Crystal	Symmetry	System	Functional	Remark	Result	observed
BaMg2MnSe4	Cmcm	-	r2SCAN meta-GGA	-	largest spin moment on one atom 4.273 μB	-
AmOCl	#129	-	PBEsol+U	-	largest spin moment on one atom 5.339 μB	-
Fe2Nb2O7	#12	-	DFT (PBEsol)	-	largest spin moment on one atom 3.408 μB	-
monoclinic wolframite-type CuWO4(001) surface	-	thickness t = 10.0 Å	HSE06 hybrid DFT	not the ground state	largest spin moment on one atom 0.771 μB	-
Li10C19PO20	#8	-	r2SCAN+D3(BJ)	doubtful: it relaxed to a cell whose proportions differ from the given one's by over 8%	largest spin moment on one atom 0.138 μB	-
Sr2IrO3	-	(100) film, about 7 Å thick (on the ordered crystal's own axes), with Rh for the outermost Ir	HSE06 hybrid DFT	-	largest spin moment on one atom 0.574 μB	-
Cr2Ag2SbS6(010) surface	#12	thickness t = 5.4 Å	HISS	-	largest spin moment on one atom 2.889 μB	-
V2Pt3Se5Te5	Cm	sheet, 2 layers	HISS	-	largest spin moment on one atom 1.517 μB	-
delafossite AgInO2	R-3m	Cd substituting for In, 1 in 7	r2SCAN+D4	-	largest spin moment on one atom 0.074 μB	-
Ba2IrZnO6	#225	-	HLE16	not the ground state	largest spin moment on one atom 1.432 μB	-
CoCuO3	R-3	neutral Co-on-Cu antisite, 40-atom cell	r2SCAN meta-GGA	-	largest spin moment on one atom 0.849 μB	-
Li2MnF5	#15	-	BLYP	-	largest spin moment on one atom 3.543 μB	-
VSn2Se6	C2/m	sheet, 1 layer	HSE06+D3(BJ)	-	largest spin moment on one atom 1.439 μB	-
AgMnInTe3	#1	-	r2SCAN meta-GGA	-	largest spin moment on one atom 4.461 μB	-
Cu2MnSiSe4	#31	-	r2SCAN meta-GGA	-	largest spin moment on one atom 4.407 μB	-
K3DyV2O8	#164	-	LDA+U+SOC	not the ground state; doubtful	largest spin moment on one atom 4.839 μB; largest orbital moment on one atom, in size 3.447 μB	-
Sc4ZnN3	#194	Fe replacing Zn, 25% Fe substitution	HSE06 hybrid DFT	-	largest spin moment on one atom 3.363 μB	-
NaCrSe2	#164	-	DFT (PBEsol)	-	largest spin moment on one atom 2.937 μB	NaCrSe2 (R-3m): ordered moment = 2.3 μB (for Cr, neutron diffraction)
Mn2SnS6	#12	-	PBEsol+SOC	-	largest spin moment on one atom 2.942 μB; largest orbital moment on one atom, in size 0.003 μB	-
Cs2UBr6(111) surface	#225	thickness t = 12.7 Å	DFT (PBEsol)	-	largest spin moment on one atom 1.907 μB	-
K2VCl3F	Immm	-	DFT (PBEsol)	not the ground state	largest spin moment on one atom 2.282 μB	-
Hf2ZrV2Se10	C2/m	-	HSEsol	-	largest spin moment on one atom 1.666 μB	-
LaVO3	#62	-	r2SCAN+D3(BJ)	not the ground state	largest spin moment on one atom 1.591 μB	ordered moment = 1.3 μB (distorted perovskite, for V, neutron scattering)
CuV2O6	P-1	(110) surface, 12.8 Å film	HISS	-	largest spin moment on one atom 0.796 μB	-
MgSc3Fe2(101) surface	#123	thickness t = 11.9 Å	DFT-LDA	-	largest spin moment on one atom 2.342 μB	-
BaRu2O8(110) surface	#12	thickness t = 9.4 Å	r2SCAN meta-GGA	-	largest spin moment on one atom 0.497 μB	-
Sr2FeO3(001) surface	#71	thickness t = 12.4 Å	HSE06 hybrid DFT	-	largest spin moment on one atom 3.529 μB	-
Hf2WTiO8	#6	-	r2SCAN meta-GGA	-	largest spin moment on one atom 0.770 μB	-
La4Ni3O8	I4/mmm	V substituting for Ni (site 1 of 2), 1 in 6	DFT (PBEsol)	doubtful: two programs disagree under PBEsol	largest spin moment on one atom 1.198 μB	-
Fr2AgSbCl6	#225	neutral H interstitial, 30-atom supercell	DFT (PBEsol)	doubtful: two programs disagree under PBEsol	largest spin moment on one atom 0.764 μB	-
Na2Li2IrO4	#12	-	DFT-LDA	-	largest spin moment on one atom 0.581 μB	-
HoOH(110) surface	#216	thickness t = 5.5 Å	HSE06 hybrid DFT	-	largest spin moment on one atom 3.941 μB	-